Computed values

Compound  Symmetry  System  experiment  Theory  Remark  Result
CaBi2O4  R-3m  -  -  vdW-DF3-opt2  -  calculated E_gap 2.34 eV
Sn2GeSi  Pmm2  -0.75% uniaxial strain along [010]  -  SCAN  -  electronic DOS in a window of about ±0.2 eV centered on the Fermi energy 0.045 states/eV per atom
Cs2HgSnTe4  I-42m  -  -  PET-OMAD-S (machine-learned potential)  -  heat of formation -0.58 eV/atom
LiYAuTl  F-43m  -  -  TASK  doubtful: the gap is so narrow that the bands may be inverted  electron effective mass 0.46 m_0
Ag3Cd2BiO6  C2/m  -2% (010) biaxial strain  -  LDA  -  electronic DOS in a window of about ±0.4 eV centered on the Fermi energy 0.241 states/eV per atom; E_strain 8.266 meV per atom; direction-averaged in-plane stress σ_ip (positive for tension) -4.388 GPa
Mn3N  P-6m2  -  Mn3N (phase not stated): formation enthalpy -31.2 kcal/mol (298 K)  PET-OMat-S (machine-learned potential)  -  heat of formation -0.29 eV/atom
Hf2SnPtSe8  P2/m  -  -  rVV10  without LO-TO splitting  highest-frequency Γ mode without LO–TO splitting 219 cm⁻¹
TlGaCl5F  P1  -  -  PBEsol  -  aggregate shear-wave velocity V_S 1.868 km s⁻¹; Debye temperature (elastic) 220.6 K
In3S2  C2/m  -  -  HISS  -  electronic DOS in a window of about ±0.4 eV centered on the Fermi energy 0.124 states/eV per atom
2H-SiC  P6_3mc  under uniaxial strain of -1.5% in the [0001] direction  -  GFN1-xTB (tight binding)  -  E_strain 3.610 meV per atom; uniaxial stress (tension positive) -6.822 GPa
Ca6SnS8  Fm-3m  -  -  PBEsol+D3  doubtful: it includes the strain energy of another functional's geometry  heat of formation -2.01 eV/atom
zinc-blende CoN  -  at a pressure of 12 GPa  -  HSE06  -  cell volume per atom 8.9 Å3/atom
Mg2Zn2S3Se  P3m1  under uniaxial strain of -1% in the [11-20] direction  -  r2SCAN  without LO-TO splitting  highest-frequency Γ mode without LO–TO splitting 392 cm⁻¹
Pb2SnS2Te  P-3m1  under uniaxial strain of +2.4% in the [0001] direction  -  WC  -  E_strain 2.273 meV per atom; uniaxial stress (tension positive) 1.158 GPa
GaBr2I  C2/m  -  -  TASK  -  directional harmonic mean hole mass ⟨1/m_h*⟩⁻¹ 2.514 m_0
VFeO3  R3  -  -  PBEsol  -  cell volume per atom 9.5 Å3/atom
Li2N3Br  P4/mbm  -  -  LDA  -  calculated E_gap 3.21 eV
K4GaB3C4  Imm2  -  -  HSE06  -  cell volume per atom 13.1 Å3/atom
Ta3Se  Pm-3n  -  -  r2SCAN+SOC  -  electronic DOS in a window of about ±0.4 eV centered on the Fermi energy 0.441 states/eV per atom
GaN  -  -  volume 11.52 Å³/atom (diffraction)  SCAN  -  cell volume per atom 11.4 Å3/atom
TaPd2Al  P4/mmm  -  -  HISS+SOC  without LO-TO splitting  highest-frequency Γ mode without LO–TO splitting 293 cm⁻¹
Rb2PbCd2Se4  C2/m  under uniaxial strain of +2% in the [010] direction  -  PET-OMat-S+D3(BJ) (machine-learned potential)  -  E_strain 1.569 meV per atom; uniaxial stress (tension positive) 0.821 GPa
In5P3AsSb  Cm  +1.5% (001) biaxial strain  -  GW (G₀W₀@HSE06)  -  calculated direct band gap 0.692 eV
CuAu-ordered CuInS2  -  -1% (001) biaxial strain  unstrained CuInS2 (tetragonal, I-42d): band gap 1.5 eV (direct)  HISS  -  calculated E_gap 1.85 eV
Cu3PS4  I-42m  -  -  r2SCAN  -  calculated direct band gap 1.363 eV
Bi2H2ClI3  P3m1  -  -  DD-PBE0  -  calculated direct band gap 1.664 eV
ordered SnSe1.5S0.5  Fmm2  -  -  PBEsol  -  heat of formation -0.24 eV/atom
InGaZnO4  R3m  -  InGaZnO4 (R-3m): band gap 3.5 eV (single crystal)  PBEsol  -  calculated direct band gap 1.149 eV
InYCu4  F-43m  -  -  r2SCAN  without LO-TO splitting  highest-frequency Γ mode without LO–TO splitting 261 cm⁻¹
ordered Ba0.75Ca0.25Se  P4/mmm  under uniaxial strain of -4.5% in the [110] direction  -  r2SCAN+D3(BJ)-ATM  without LO-TO splitting  highest-frequency Γ mode without LO–TO splitting 189 cm⁻¹
Bi2Sn2O7  C2/m  -  -  MACE-MPA-0 (machine-learned potential)  -  heat of formation -1.51 eV/atom
In3Ga2Al2Sb7  I-4m2  -  -  PET-OMAD-S (machine-learned potential)  -  polycrystalline shear modulus in the Voigt-Reuss-Hill approximation 22.81 GPa; Young's modulus (Voigt–Reuss–Hill average) 58.54 GPa; c11 79.83 GPa; c12 19.17 GPa; c13 35.46 GPa; c33 65.25 GPa